DFT results

GeBi₃SbSe₇ (P3m1)
functional: r²SCAN0
calculated width of the largest electronic gap close to EF: 1.475 eV
calculated energy separation between the highest filled and lowest empty states: 1.475 eV

Cs₃P₂Br₇Cl₂ (Cm)
functional: DFT-r2SCAN
nearest-neighbor distance averaged over Cl atoms: 2.277 angstrom
nearest-neighbor distance averaged over Br atoms: 2.533 angstrom

WMoSe4 (Cc), sheet, 1 layer
functional: PBE+D3(BJ)
calculated smallest valence-to-conduction band gap at the same k-point: 1.588 eV
measured: bulk WMoSe4 (alloy, P63/mmc): smallest direct gap 1.56 eV (optical absorption at room temperature)

orthorhombic PdGe, neutral Pd-site vacancy, in the germanium-rich limit, using a cell of 32 atoms
functional: DFT-PBEsol
E_form: 0.69 eV

SnSeS(110) surface (Imma), 10.6 Å thick film
functional: DFT (LDA)
calculated smallest valence-to-conduction band gap at the same k-point: 0.477 eV

CuSe2 (Pnnm), (100) surface, 12.4 Å film
functional: DFT-PBE
remark: doubtful: it includes the strain energy of another functional's geometry
surface energy σ: 0.32 J/m2

zinc-blende CdSe (F-43m)
functional: SevenNet-0 (machine-learned potential)
B0: 45 GPa
measured: CdSe (P63mc): bulk modulus 53 GPa

Al₂AsSb(112̄0) surface (P3m1), 6.3 Å thick film
functional: DFT-HSE06
calculated smallest valence-to-conduction band gap at the same k-point: 1.601 eV

ferroelectric LiNbO₃(112̄0) surface, 10.3 Å thick film
functional: PET-OMAD-S (machine-learned potential)
surface energy σ: 1.11 J/m2

Heusler ScCu2In (Fm-3m), (110) surface, 9.1 Å film
functional: WC
remark: doubtful: it includes the strain energy of another functional's geometry
surface energy σ: 1.65 J/m2

HfTiO₄ (C2/m)
functional: DFT-PBE
remark: doubtful: it includes the strain energy of another functional's geometry
ΔEf: -3.29 eV per atom
measured: HfTiO4 (orthorhombic alpha-PbO2 type, disordered, Pbcn): formation enthalpy -2034 kJ/mol (powder, 298 K, oxide-melt solution calorimetry with tabulated oxide enthalpies)

IrNiSi₂(010) surface (Pmc2₁), 12.0 Å thick film
functional: DFT-r2SCAN
electronic density of states near the Fermi level (within about 0.2 eV): 0.325 states/eV per atom

Zr₃SnS₈ (P3̄m1), 2D sheet, 3-layer
functional: r²SCAN+rVV10
cleavage energy: 0.29 J/m2

Rb4MoSe3S (R3m)
functional: HSE06@PBE
total magnetic moment per atom: 0.22 μ_B/atom

TiReGe (P31m), neutral Ge-site vacancy (6-fold site), supercell size: 27 atoms, reference: pure elements
functional: PET-MAD-S 1.6 (machine-learned potential)
E_form: 2.80 eV

Pt(110) surface (Fm3̄m), 20.8 Å thick film
functional: EAM (force field)
surface energy σ: 1.75 J/m2
measured: Pt (Fm-3m): mean surface energy 2.28 J/m² (at the melting point)